Computed values

Sr3MgSi2O8 [C2/c] was studied in HSE06, where its calculated lowest direct bandgap equals 6.62 eV, its calculated band gap with SOC equals 6.62 eV, its density equals 4.36 g/cm³ and its energy relative to the most stable decomposition products equals 3 meV per atom. In the lab, Sr3MgSi2O8 (monoclinic P21/a, P21/c) shows a band gap of 5.96 eV (powder, diffuse reflectance spectroscopy).
Within HSE06, BeZnTe$_{2}$ [P$\bar{4}$m2] is found to have a calculated lowest direct bandgap of 2.79 eV and a calculated band gap with SOC of 2.25 eV.
Within HSE06+D3, Cd3BeSe4 [I-42m] is found to have a calculated lowest direct bandgap of 2.16 eV, a calculated band gap with SOC of 2.02 eV, a density of 5.66 g/cm³ and an energy relative to the most stable decomposition products of 21 meV per atom.
Pb2SiO6 [C2/c] was studied in HSE06, where its calculated lowest direct bandgap equals 1.54 eV and its calculated band gap with SOC equals 1.36 eV.
CsPrC$_{2}$O$_{6}$ [P$\bar{1}$] was studied in HSE06 (remark: 4f levels left out), where its calculated lowest direct bandgap equals 6.56 eV.
Within HSE06, Ir$_{2}$CaO$_{6}$ [P$\bar{3}$1m] is found to have a calculated lowest direct bandgap of 1.49 eV.
GaGd$_{3}$O$_{6}$ [Cmc2$_{1}$] was studied in HSE06, where its calculated lowest direct bandgap equals 5.47 eV.
Within r2SCANh, CuGeAsTe [Pca2$_{1}$] is found to have a calculated lowest direct bandgap of 0.37 eV, a density of 5.83 g/cm³ and an energy relative to the most stable decomposition products of 19 meV per atom.
WSiO$_{5}$ [Cc] was studied in HSE06, where its calculated lowest direct bandgap equals 4.60 eV and its calculated band gap with SOC equals 4.52 eV.
Within HSE06, ilmenite-type ZnSnO3 [R-3] is found to have a calculated lowest direct bandgap of 3.50 eV, a calculated band gap with SOC of 3.43 eV, a density of 6.75 g/cm³ and an energy relative to the most stable decomposition products of 60 meV per atom. In experiments on it, the band gap is 3.7 eV (powder, optical absorption) and the optical gap is 3.7 eV (at an unstated temperature, by optical absorption).
Within r²SCAN, TcBa$_{3}$O$_{6}$ [C2/m] is found to have a calculated lowest direct bandgap of 0.22 eV.
TaBi$_{3}$O$_{7}$ [C222$_{1}$] was studied in HSE06, where its calculated lowest direct bandgap equals 3.52 eV.
CaBi2Te4 [R-3m] was studied in HSE06, where its calculated lowest direct bandgap equals 1.24 eV and its calculated band gap with SOC equals 0.13 eV.
Within HSE06, β-VNaO$_{3}$ is found to have a calculated lowest direct bandgap of 4.70 eV. When VNaO3 (C2/c) is measured, the band gap is 3.1 eV (powder, 295 K, diffuse reflectance).
SrZrO3 [Pnma] was studied in r²SCAN, where its calculated lowest direct bandgap equals 4.31 eV.
Ag8GaAs7Se16 [P-1] was studied in r2SCANh, where its calculated lowest direct bandgap equals 1.29 eV, its density equals 6.24 g/cm³ and its energy relative to the most stable decomposition products equals 86 meV per atom.
Within HSE06, spinel Fe$_{2}$ZnO$_{4}$ is found to have a calculated lowest direct bandgap of 3.27 eV. In the lab, Fe2ZnO4 (Fd-3m) shows a smallest direct gap of 2.3 eV (spinel, optical).
Within HSE06, β-PtO$_{2}$ is found to have a calculated lowest direct bandgap of 2.25 eV.
Within HSEsol, pyrochlore Ti$_{2}$Tb$_{2}$O$_{7}$ (remark: 4f levels left out) is found to have a calculated lowest direct bandgap of 4.56 eV.
Within HSE06, SrB$_{2}$S$_{4}$ [R$\bar{3}$] is found to have a calculated lowest direct bandgap of 3.84 eV.
Hg3BeSe4 [I-42m] was studied in r2SCANh, where its calculated lowest direct bandgap equals 0.79 eV, its density equals 7.52 g/cm³ and its energy relative to the most stable decomposition products equals 24 meV per atom.
Within HSE06, LaYO2(O2) [Cm] is found to have a calculated lowest direct bandgap of 5.62 eV and a calculated band gap with SOC of 5.54 eV.
NaSCN [Pnma] was studied in HSE06, where its calculated lowest direct bandgap equals 5.44 eV.
BaHfN2 [P4/nmm] was studied in HSE06, where its calculated lowest direct bandgap equals 2.28 eV. In experiments on it, the smallest direct gap is 2.18 eV (298 K, diffuse reflectance).